First-principles data

Formula & Symmetry & System & observed & Functional & Result \\
\hline
Hf$_{3}$RuRh$_{2}$ & P4/mmm, no. 123 & pressurized to 4 GPa & - & DFT-r2SCAN & lattice parameter along the a axis 3.243 Å; cell length c 9.509 Å; mass density 13.98 g/cm3; mean NN distance 2.784 Å; shortest Ru–X distance (X in the first shell) 2.787 Å; longest center-to-vertex distance in the Ru coordination polyhedron 2.787 Å \\
Cs4Te3Se & Pm & - & - & DFT-r2SCAN & lattice parameter along the a axis 6.192 Å; unit-cell parameter b 4.984 Å; cell length c 11.55 Å; mass density 4.628 g/cm3; mean NN distance 3.251 Å; lattice parameter β (conventional cell) 90.80 degrees \\
BaSeP$_{2}$O$_{8}$ & C2/m, no. 12 & - & - & DFT-HSE06 & lattice parameter along the a axis 8.168 Å; unit-cell parameter b 5.227 Å; cell length c 7.895 Å; mass density 4.016 g/cm3; mean NN distance 1.668 Å; lattice parameter β (conventional cell) 94.67 degrees \\
dimorphite (As$_{4}$S$_{3}$) & Pnma, no. 62 & (001) biaxial strain, ε = +1% & As4S3 (Pnma): a = 11.21, b = 9.9, c = 6.58 Å (diffraction, on the paper's own axes); unstrained As4S3 (dimorphite, Pnma): density = 3.58 g/cm³ (measured density) & HSE06+D3 & lattice parameter along the a axis 9.446 Å; unit-cell parameter b 8.237 Å; cell length c 10.47 Å; mass density 3.228 g/cm3; mean NN distance 2.213 Å; shortest S–X distance (X in the first shell) 2.208 Å \\